{"compound": "MnO8Sr3V", "space_group": "R3m", "system": "+2% biaxial strain in the (0001) plane", "method": "LDA+U", "mean electron effective mass [m_e]": 1.71}
{"compound": "Zr3TiN4", "space_group": "Pm-3m", "method": "SevenNet-0 (machine-learned potential)", "formation energy [eV/atom]": -1.69}
{"compound": "Ga2N4ScY", "space_group": "Cm", "system": "at 6 GPa", "method": "PET-OMAD-S (machine-learned potential)", "volume [Å³/atom]": 11.0}
{"compound": "C3Si7", "space_group": "Imm2", "method": "GFN1-xTB (tight binding)", "calculated band gap [eV]": 0.00}
{"compound": "ordered Ba0.5Sr0.5TaO3", "space_group": "P4/mmm", "method": "BLYP", "calculated band gap [eV]": 0.00}
{"compound": "Ta2Se5", "space_group": "Cmmm", "method": "DFT (PBEsol)", "density of states within about 0.2 eV of the Fermi level [states/eV per atom]": 0.582}
{"compound": "scheelite-type O4SrW", "method": "DFT (PBEsol)", "calculated smallest direct gap [eV]": 4.382}
{"compound": "Ag2CoPb", "space_group": "Fm-3m", "method": "WC", "remark": "not the ground state", "density of states within about 0.2 eV of the Fermi level [states/eV per atom]": 0.928, "mean Fermi velocity [10⁵ m/s]": 2.722, "spin polarisation near the Fermi level [%]": -68.92, "largest spin moment on one atom [μB]": 1.623}
{"compound": "As5Cs3O9", "space_group": "P31m", "experimental value": "volume 21.95 Å³/atom (diffraction)", "method": "DFT (r2SCAN)", "volume [Å³/atom]": 22.7}
{"compound": "N3Nb2Si", "space_group": "P-3m1", "method": "MACE-MPA-0 (machine-learned potential)", "bulk modulus [GPa]": 290}
{"compound": "Bi2Mn2O13Pb4", "space_group": "Imm2", "method": "DFT (r2SCAN)", "largest spin moment on one atom [μB]": 2.920}
{"compound": "ClCsHK", "space_group": "P4mm", "system": "-1.2% uniaxial strain along [001]", "method": "DFT (PBEsol)", "lattice constant a [Å]": 4.373, "lattice constant c [Å]": 6.826, "density [g/cm³]": 2.652, "mean distance to the nearest neighbour [Å]": 2.890, "shortest distance from H to its first shell of neighbours [Å]": 2.662, "longest distance from H to its first shell of neighbours [Å]": 2.662}
{"compound": "beta-ClNZr", "system": "-3% biaxial strain in the (0001) plane", "method": "PET-OMat-S+D3(BJ) (machine-learned potential)", "energy relative to the unstrained cell [meV/atom]": 25.58, "mean in-plane stress, positive in tension [GPa]": -8.389}
{"compound": "ordered Sn0.25Si0.75", "space_group": "P3m1", "method": "DFT (PBEsol)", "lattice constant a [Å]": 4.015, "lattice constant c [Å]": 6.671, "density [g/cm³]": 3.618, "mean distance to the nearest neighbour [Å]": 2.418, "shortest distance from Sn to its first shell of neighbours [Å]": 2.524, "longest distance from Sn to its first shell of neighbours [Å]": 2.596}
{"compound": "ordered Sn0.1Ge0.1Si0.8C", "space_group": "Pm", "system": "+5.4% shear strain between [001] and [010]", "method": "GLLB-SC", "hole mass (harmonic mean over directions) [m_e]": 0.652}
{"compound": "ordered Hf0.5Zr0.5N", "space_group": "P-6m2", "system": "-3% biaxial strain in the (0001) plane", "method": "rSCAN", "remark": "doubtful", "mean Fermi velocity [10⁵ m/s]": 5.055}
{"compound": "GaH4Rb", "space_group": "I-4m2", "method": "MACE-MPA-0+D3(BJ) (machine-learned potential)", "formation energy [eV/atom]": -0.27}
{"compound": "Fe3Co3S8", "space_group": "R-3m", "method": "DFT (PBE)", "lattice constant a [Å]": 6.512, "lattice constant c [Å]": 16.65, "density [g/cm³]": 4.896, "mean distance to the nearest neighbour [Å]": 2.163, "shortest distance from S to its first shell of neighbours [Å]": 2.114, "longest distance from S to its first shell of neighbours [Å]": 2.300}
{"compound": "AuIn2Pd9", "space_group": "Cmmm", "system": "at 6 GPa", "method": "DFT (PBE)", "volume [Å³/atom]": 15.7}
{"compound": "BeO4S", "space_group": "F-43m", "method": "DFT (r2SCAN)", "mean electron effective mass [m_e]": 0.69}
{"compound": "CSi11", "space_group": "R3", "method": "GFN1-xTB (tight binding)", "shear modulus (Hill average) [GPa]": 50.55, "Young's modulus (Hill average) [GPa]": 128.8, "elastic constant C11 [GPa]": 170.2, "elastic constant C12 [GPa]": 61.48, "elastic constant C13 [GPa]": 49.55}
{"compound": "hexagonal close-packed Ti", "experimental value": "volume 17.66 Å³/atom (diffraction)", "method": "DFT (r2SCAN)", "volume [Å³/atom]": 17.3}
{"compound": "D019 Fe3Ge", "space_group": "P6_3/mmc", "method": "optB86b-vdW", "remark": "doubtful: it includes the strain energy of another functional's geometry", "formation energy [eV/atom]": -0.10}
{"compound": "ordered W0.5Mo0.5Al5", "space_group": "P312", "system": "+0.5% uniaxial strain along [1-100]", "method": "DFT (PBE)", "mean transverse strain [%]": -0.101}
{"compound": "KBiHf2O6", "space_group": "Pmm2", "system": "-1.5% uniaxial strain along [010]", "method": "DFT (PBE)", "remark": "doubtful", "mean electron effective mass [m_e]": 1.31}
{"compound": "Nb2O8TaV", "space_group": "P2/m", "system": "+2% uniaxial strain along [100]", "method": "DFT (PBE)", "remark": "doubtful", "net magnetic moment [μB/atom]": 0.01}
{"compound": "ordered W0.5Mo0.5O3", "space_group": "Imma", "system": "+1% biaxial strain in the (100) plane", "method": "DFT (LDA)", "calculated band gap [eV]": 0.00}
{"compound": "rock-salt CTa", "experimental value": "volume 11.04 Å³/atom (diffraction)", "method": "revPBE", "volume [Å³/atom]": 11.3}
{"compound": "O6OsSr2Zn", "space_group": "Fm-3m", "system": "on the lattice of Sr2CdOsO6", "method": "DFT (PBEsol)", "mean distance to the nearest neighbour [Å]": 2.161, "mean distance from the Zn site to its 6 nearest neighbours [Å]": 2.144}
{"compound": "Nb3P", "space_group": "I-42m", "system": "at 10 GPa", "method": "DFT (PBEsol)", "remark": "doubtful: the average over energy may be far from the value at the Fermi level itself, and can even change the other way", "density of states within about 0.4 eV of the Fermi level [states/eV per atom]": 0.813}
{"compound": "B2CaO6Pt", "space_group": "R-3", "system": "+1% biaxial strain in the (10-10) plane", "method": "DFT (PBE)", "lattice constant c [Å]": 16.38, "density [g/cm³]": 5.272, "mean distance to the nearest neighbour [Å]": 1.553, "shortest distance from Ca to its first shell of neighbours [Å]": 2.393, "longest distance from Ca to its first shell of neighbours [Å]": 2.406, "strain normal to the (10-10) plane [%]": -0.764}
{"compound": "Ba2NbO6Sc", "space_group": "P4/mmm", "system": "+1.5% biaxial strain in the (001) plane", "method": "DFT (PBEsol)", "lattice constant a [Å]": 4.160, "lattice constant c [Å]": 8.200, "density [g/cm³]": 5.949, "mean distance to the nearest neighbour [Å]": 2.181, "shortest distance from Nb to its first shell of neighbours [Å]": 1.927, "longest distance from Nb to its first shell of neighbours [Å]": 2.080}